Calculated properties

MgCd<sub>2</sub>PAs [P3m1] by DFT-PBE (remark: doubtful: the gap is so narrow that the bands may be crossed or inverted) → calculated lowest direct band-gap energy E<sub>dir</sub> 0.065 eV
CaTi<sub>2</sub>O<sub>4</sub> [Cmcm], uniaxial [010] strain of -1.6% by DFT-PBE → volume 10.8 Å3/atom [measured: unstrained CaTi2O4 (Cmcm): volume = 10.87 Å³/atom (diffraction)]